With r²SCAN, we obtain for AlB2-type tantalum diboride (P6/mmm) a density of states within about 0.2 eV of the Fermi level of 0.321 states/eV per atom, a mean Fermi velocity of 9.094 10⁵ m/s, a shear modulus (Hill average) of 203.3 GPa, a Young's modulus (Hill average) of 502.3 GPa, an elastic constant C11 of 616.6 GPa and an elastic constant C12 of 161.5 GPa. When it is measured, the shear modulus is 228 GPa (powder) and the Young's modulus is 551 GPa (powder).
With PBEsol+SOC, we obtain for EuLaPd2As2 (P-3m1) a net magnetic moment of 1.10 μB/atom.
Calculations on Sc4PdPtAl2 (Pmm2) with GGA-PBEsol yield a formation energy of -0.71 eV/atom.
Calculations on Fe4CoPd2Ni (I4/mmm) with r²SCAN yield an elastic constant C13 of 159.6 GPa, an elastic constant C33 of 250.2 GPa, an elastic constant C44 of 94.45 GPa, a largest spin moment on one atom of 3.134 μB, an orbital moment of the most magnetic element of 0.060 μB and a Poisson's ratio (Hill average) of 0.352.
With MACE-MPA-0 (machine-learned potential), we obtain for Zr2FeIr2CoAl2 (P-4m2) an elastic constant C44 of 99.71 GPa, a Poisson's ratio (Hill average) of 0.319, a longitudinal speed of sound in a polycrystal of 5.200 km/s, a transverse speed of sound in a polycrystal of 2.681 km/s and an elastic Debye temperature of 361.1 K.
Calculations on B2PAs (I-42d) with GGA-PBEsol yield a hole mass (harmonic mean over directions) of 0.261 m_e.
With r²SCAN, we obtain for YZrTaO6 (P-31c) a formation energy of -3.58 eV/atom.
With GAM, we obtain for V4Mn5 (I4/mmm) a calculated band gap of 0.00 eV.
With r2SCAN+rVV10, we obtain for InB3P3As (Cm) (at 6 GPa) a density of states within about 0.2 eV of the Fermi level of 0.039 states/eV per atom.
Calculations on NbMnRuGa (F-43m) (-4.5% biaxial strain in the (001) plane, other dimensions held) with GGA-PBEsol yield a calculated band gap of 0.00 eV.
Calculations on MnAgIn2Te4 (I-42m) (+3% biaxial strain in the (001) plane) with GGA-PBEsol yield a density of states within about 0.2 eV of the Fermi level of 0.353 states/eV per atom, a spin polarisation near the Fermi level of -69.70 %, a largest spin moment on one atom of 3.978 μB, an energy relative to the unstrained cell of 5.000 meV/atom and a mean in-plane stress, positive in tension of 0.794 GPa.
Calculations on L10 CoPt (+4.5% biaxial strain in the (001) plane, other dimensions held) with MEAM (force field) yield an energy relative to the unstrained cell of 80.10 meV/atom and a mean in-plane stress, positive in tension of 18.60 GPa.
Calculations on SnGe3C2 (P3m1) with LDA (VWN) yield a density of states within about 0.2 eV of the Fermi level of 0.124 states/eV per atom.
Calculations on BaTiPb2O6 (P4mm) with MACE-MPA-0 (machine-learned potential) yield a lowest optical phonon at the zone centre (negative if imaginary) of -73.87 cm⁻¹.
Calculations on Ni3N2 (R-3c) with GGA-PBEsol yield a formation energy of 0.37 eV/atom.
With r2SCAN+SOC, we obtain for LaZn5 (F-43m) a density of states within about 0.2 eV of the Fermi level of 0.399 states/eV per atom.